formula; space group; system; functional; remark; result; measured
GaB2N2P; P3m1; on the lattice of AlB2N2P; SCAN; -; electron band mass 0.41 m₀; -
BTO; Amm2, No. 38; biaxial ε∥ = +2%, (001) plane; GGA-PBEsol; without LO-TO splitting; highest phonon wavenumber at q = 0 (without LO–TO splitting) 498 1/cm; unstrained BaTiO3 (Amm2): highest zone-centre phonon 532 cm⁻¹ (Raman scattering)
Pt8GeSi3; P2/m; -; PET-OMAD-S (machine-learned potential); -; B0 211 GPa; -
S2Se2TiZr; P3m1, No. 156; ε_biax = -3% in the (0001) plane, all other strains zero; optB88-vdW; -; calculated band gap 0.00 eV; -